Calculated properties

Calculations on an ultrathin sheet of NbVS4 (uniaxial ε = -1% along the shortest lattice translation) with DFT-PBE yield a WF of 5.9 eV.
Calculations on Sn6In3CuAu2 (#156) (+0.8% biaxial strain parallel to (0001)) with PBE+D3 yield a density of states within about 0.4 eV of the Fermi energy of 0.447 states/eV per atom.
Calculations on ordered Ba0.5Ca0.5TiO3 (#123) (uniaxially strained by +1.5% along [100]) with rigid-ion Morse (force field) yield an atomic volume of 12 A^3/atom.
With SevenNet-0 (machine-learned potential), we obtain for Ta4Ti3C7 (Cm) (-1% biaxial strain in the (001) plane) an atomic volume of 11 A^3/atom.
Calculations on Ag6ZnSn (Pmm2) with PET-MAD-S 1.6 (machine-learned potential) yield a B0 of 79 GPa.
Calculations on NiPtSi (#216) (-1.5% biaxial strain parallel to (110)) with DFT-PBEsol yield a density of 11.53 g/cc, an average nearest-neighbor distance of 2.341 angstrom, a minimum first-shell distance around Si of 2.336 angstrom, a first-shell Si bond distance (max.) of 2.390 angstrom and an εzz (z normal to the (110) plane) of 1.850 %.
Calculations on CdCa (#166) with DFT-PBEsol yield a unit-cell edge length a of 3.785 angstrom, a c of 14.47 angstrom, a density of 4.232 g/cc and an average nearest-neighbor distance of 3.254 angstrom.
With DFT-PBEsol, we obtain for WMo2N3 (P-3m1) (+1.6% biaxial strain in the (0001) plane) a density of states within about 0.4 eV of the Fermi energy of 0.467 states/eV per atom, an elastic strain energy of 10.74 meV/atom and a half-trace of the in-plane stress tensor (compression negative) of 11.06 GPa.
With DFT-r2SCAN, we obtain for ordered In0.5Al0.5Sb (#115) (-2.25% biaxial strain parallel to (001)) an elastic strain energy of 7.970 meV/atom and a half-trace of the in-plane stress tensor (compression negative) of -1.808 GPa.
Calculations on ordered In0.25Ga0.25Al0.5As0.25P0.5Sb0.25 (#6) with WC (remark: doubtful: the gap is so narrow that the bands may be inverted) yield a harmonic average of the effective mass of holes over crystal directions of 0.152 m_0.
Calculations on Sn3Ti2S5Se5 (#156) with DFT (LDA) yield a formation enthalpy of -0.8 eV per atom.
With DFT-PBEsol, we obtain for ordered Mg0.5Zn0.5S0.5Se0.5 (#156) (+1.5% biaxial strain parallel to (0001)) a calculated E_gap of 1.5 eV.
With DFT-r2SCAN, we obtain for Ag2PbGeTe4 (Ama2) (-2.4% biaxial strain in the (001) plane) an atomic volume of 31 A^3/atom.
Calculations on VFeCoGe (F-43m) (-0.75% uniaxial strain along [111]) with DFT-PBE yield a unit-cell edge length a of 5.755 angstrom, a density of 8.307 g/cc, an average nearest-neighbor distance of 2.472 angstrom, a minimum first-shell distance around Ge of 2.474 angstrom, a first-shell Ge bond distance (max.) of 2.498 angstrom and a mean lateral strain ε_lat of 0.212 %.
In experiments on unstrained NiAs (P63/mmc), the volume is 14.07 Å³/atom (diffraction). Calculations on nickeline (nickel arsenide) (#194) (uniaxially strained by +1.5% along [11-20]) with DFT (LDA) yield an atomic volume of 14 A^3/atom.
With EAM (force field), we obtain for Ni3Pt2Co3 (#115) an atomic volume of 12 A^3/atom.
With HSEsol, we obtain for GeSi11 (#115) (+1.2% biaxial strain parallel to (001)) a calculated E_gap of 0.9 eV.
Calculations on Mo3Cr3CN5 (#156) with MACE-MPA-0 (machine-learned potential) yield an atomic volume of 10 A^3/atom.
With DFT (LDA), we obtain for PbAgLaSb (#129) (+4.5% biaxial strain parallel to (110)) a calculated E_gap of 0.0 eV.
Calculations on Ga2InScO6 (#146) (at 3 GPa) with DFT-PBEsol yield a volume change of -1.610 %.
With DFT-PBE, we obtain for FeMo4Se8 (#216) a density of states within about 0.4 eV of the Fermi energy of 0.741 states/eV per atom, a degree of spin polarisation around EF of -15.83 % and a largest local magnetic moment (spin contribution) of 3.252 μ_B.
With DFT-PBE, we obtain for PFeO3 (P4mm) (at 5 GPa) an atomic volume of 11 A^3/atom.
Calculations on GaAsP2S6 (#146) (in the GaAsP2Se6 lattice) with rVV10 yield an average nearest-neighbor distance of 2.251 angstrom and a d_avg (S site to first-shell neighbours) of 2.082 angstrom.
With PET-OMat-S (machine-learned potential), we obtain for Ni2FeMn (#47) (+1% biaxial strain parallel to (100)) an elastic strain energy of 1.922 meV/atom and a half-trace of the in-plane stress tensor (compression negative) of 2.655 GPa.